Simulation summary

Q: What does PBEsol give for ordered Sc0.5Al0.5N in R-3m (under 12 GPa) (remark: without LO-TO splitting)?
A: The highest phonon wavenumber at q = 0 (without LO–TO splitting) is 720 cm^-1.

Task: estimate the PBEsol result for ordered Ge0.75Si0.25 in P3m1.
Answer: atomic volume 22.0 Å³ per atom

Q: What does r2SCAN give for Sc3S4 in I4/mmm?
A: The formation energy per atom is -2.21 eV/atom.

Q: What does PBEsol give for ordered GaAs0.8Sb0.2 in Imm2?
A: The incompressibility is 64 GPa.

Task: estimate the MGGAC result for CoBaS2O8 in C2/m.
Answer: largest single-site spin moment (m_max) 2.801 Bohr magnetons

Task: estimate the r2SCAN result for MgZnGa4O8 in R3m (remark: doubtful).
Answer: harmonic mean of the directional hole effective masses 2.155 m_e

Q: What does HSE06 give for Pb2Pt in Fm-3m (at the lattice parameters of PtIn2) (remark: without LO-TO splitting)?
A: The highest phonon wavenumber at q = 0 (without LO–TO splitting) is 145 cm^-1.

Task: estimate the r2SCAN result for Cu2MgSrSi2 in P-3m1.
Answer: formation energy per atom -0.31 eV/atom

Q: What does PBEsol give for Mg5Be3S6Se2 in P3m1?
A: The lowest zone-centre optic mode frequency (negative when imaginary) is 24.35 cm^-1.

Task: estimate the r2SCAN result for Cs2SiP2 in Ibam.
Answer: static dielectric constant 9.4

Task: estimate the vdW-DF-cx result for SnInZr in Cmcm (remark: doubtful: it includes the strain energy of another functional's geometry).
Answer: formation energy per atom -0.44 eV/atom

Task: estimate the HSE06 result for Mo2W2Si7Ge in I4mm.
Answer: formation energy per atom -0.40 eV/atom

Task: estimate the HSE06 result for AlCoSb in F-43m.
Answer: density of states N(E) averaged over approximately EF ± 0.2 eV 0.343 states/eV per atom and ⟨vF⟩ 8.394 10⁵ m/s

Task: estimate the optB88-vdW result for CrNi4 in I4/m.
Answer: density of states N(E) averaged over approximately EF ± 0.4 eV 1.433 states/eV per atom

Task: estimate the PET-MAD-S 1.6 (machine-learned potential) result for Zn5Cd2Te7 in R3m.
Answer: lowest zone-centre optic mode frequency (negative when imaginary) 19.85 cm^-1, direction-averaged lattice contribution to the thermal conductivity at 300 K 6.018 W m-1 K-1, κL (⊥ c, 300 K) 6.904 W m-1 K-1, c-axis phonon thermal conductivity κph at T = 300 K 4.246 W m-1 K-1 and orientation-averaged phonon thermal conductivity at 300 K for isotopically pure material 6.205 W m-1 K-1

Q: What does PBEsol give for W3Nb in Immm (under 2 GPa)?
A: The lowest zone-centre optic mode frequency (negative when imaginary) is 154.6 cm^-1.

Q: What does SOGGA give for InNi2Nb in Fm-3m?
A: The formation energy per atom is -0.23 eV/atom.

Q: What does HSE06 give for NaCs2AsBr6 in Fm-3m?
A: The calculated electronic band gap is 3.21 eV.

Q: What does SevenNet-0 (machine-learned potential) give for Ga4NP2As in Cm (-1.2% equibiaxial strain in (001))?
A: The atomic volume is 19.1 Å³ per atom.

Q: What does HSE03+SOC give for AlGa2ZnBa in I-4m2 (+2% uniaxial deformation along [001])?
A: The calculated electronic band gap is 0.00 eV.

Task: estimate the r2SCAN+D3(BJ) result for TeSe2 in C2 (under 2 GPa).
Answer: relative volume change -8.452 %

Task: estimate the PBEsol result for CaTa2O6 (calcium metatantalate) in P-31m.
Answer: n_avg (long-wavelength limit, mean over directions) 2.081 and Δn (ne − no) -0.375

Task: estimate the WC result for Sc4ZrTiIn6 in I4/mmm.
Answer: density of states N(E) averaged over approximately EF ± 0.4 eV 0.901 states/eV per atom and largest single-site spin moment (m_max) 0.017 Bohr magnetons

Q: What does r2SCAN+SOC give for InCdAs2 in P2/m?
A: The density of states N(E) averaged over approximately EF ± 0.2 eV is 0.389 states/eV per atom and the ⟨vF⟩ is 7.300 10⁵ m/s.

Task: estimate the RPA@r2SCAN result for RhLaH6 in R-3m.
Answer: formation energy per atom -0.42 eV/atom

Q: What does PBEsol give for WSi5C6 in P3m1?
A: The density of states N(E) averaged over approximately EF ± 0.4 eV is 0.181 states/eV per atom, the G_VRH is 153.5 GPa, the modulus of elasticity (Hill average) is 376.0 GPa, the C11 is 468.2 GPa, the C12 is 125.9 GPa and the C13 is 84.93 GPa.

Q: What does r2SCAN give for zinc-blende SiGe in F-43m (+2% biaxial strain in the (110) plane)?
A: The atomic volume is 22.0 Å³ per atom.

Q: What does r2SCAN give for Ag2Ta3 in Fmmm?
A: The atomic volume is 17.5 Å³ per atom.

Task: estimate the r2SCAN+SOC result for chalcopyrite silver indium ditelluride (-2.4% equibiaxial strain in (100)).
Answer: calculated electronic band gap 0.36 eV
Experimentally, unstrained AgInTe2 (I-42d) has a band gap of 1.03 eV.

Task: estimate the PBEsol result for MgSr5S6 in C2/m.
Answer: static dielectric constant 15.9

Q: What does r2SCAN+D3(BJ) give for GaBr2I in P-1 (at 6 GPa)?
A: The lowest zone-centre optic mode frequency (negative when imaginary) is 45.92 cm^-1.

Task: estimate the HSE06 result for Ti3La4O12 in R-3 (-1.2% equibiaxial strain in (11-20)).
Answer: calculated electronic band gap 4.47 eV
Experiment gives Ti3La4O12 (R-3) an optical gap of 3.9 eV (at an unstated temperature, from a diffuse-reflectance Tauc plot, on a powder).